formula; symmetry; case; theory; remark; result; lab value
vacancy-ordered double perovskite Cs2SnCl6; Fm-3m; (111) surface, 17.9 Å film; HSE06@PBE; -; calculated band gap 4.1 eV; bulk Cs2SnCl6 (Fm-3m): optical gap = 4.53 eV (powder, diffuse reflectance)
W2TaMoSe8; -; atomically thin sheet; DFT (PBE); doubtful; density of states within about 0.4 eV of the Fermi level 0.357 states/eV per atom; -
NaScSTe; R3m; -; DFT-LDA; -; mean electron mass 0.59 electron masses; -
Fe2Pt3PdNi2; Cmmm; -; AM05; -; "density of states within about 0.4 eV of the Fermi level 0.993 states/eV per atom; spin polarisation near the Fermi level -49.12 %; largest spin moment on one atom 3.181 μB"; -
zinc-blende ZnSe; F-43m; -; HSE06@PBE; -; calculated band gap 2.1 eV; band gap = 2.58 eV (298 K)
YLiSi; P-62m; (10-10) surface, 6.0 Å film; optB88-vdW; -; ionization potential 3.2 eV; -
Au; Fm-3m; (111) surface, 7.0 Å film; EAM (force field); -; surface energy 1.2 J/m²; Au (fcc, Fm-3m): mean surface energy = 1.4 J/m² (solid surface tension)
AlSb; F-43m; -; DFT (r2SCAN); -; "lattice constant a 6.183 Å; density 4.179 g/cm³; mean distance to the nearest neighbour 2.678 Å; mean distance from Sb to its 4 nearest neighbours 2.678 Å"; a = 6.13 Å (zincblende, 293 K), density = 4.26 g/cm³ (cubic, 298 K)
GaAlPSb; R3m; (11-20) surface, 4.1 Å film; DFT (PBE); -; ionization potential 4.7 eV; -
WO3; Cmcm; neutral hydrogen interstitial (H_i), 32-atom cell; DFT (PBE); -; "net spin moment of the cell 1 μB; largest spin moment on one atom 0.810 μB"; -
Bi2GaAlO6; R3; titanium replacing bismuth (Ti_Bi) (site 1 of 2), 1 in 8; DFT-LDA; -; "net spin moment of the cell 1 μB; largest spin moment on one atom 0.648 μB"; -
Sn2GeSTe2; P3m1; Sb substituting for Ge, 1 in 4; DFT (PBE); -; substitution energy 0.6 eV; -
ZrSiC2; P3m1; neutral missing carbon atom (v_C) (site 3 of 6), 36-atom cell, from the pure elements; DFT (PBEsol); doubtful: it includes the strain energy of another functional's geometry; defect formation energy 1.7 eV; -
Ga2TeSe; -; neutral Ga vacancy (next to 1 Ga and 3 Se) in a sheet, 64-atom cell, from the pure elements; DFT (r2SCAN); doubtful: it includes the strain energy of another functional's geometry; defect formation energy 2.9 eV; -
LiAg3; P63/mmc; under +3% of biaxial strain in the (0001) plane; r²SCAN+SOC; -; density of states within about 0.4 eV of the Fermi level 0.277 states/eV per atom; -
rock-salt InN; Fm-3m; W substituting for In, 1 in 16; DFT (PBEsol); doubtful; density of states within about 0.4 eV of the Fermi level 0.244 states/eV per atom; -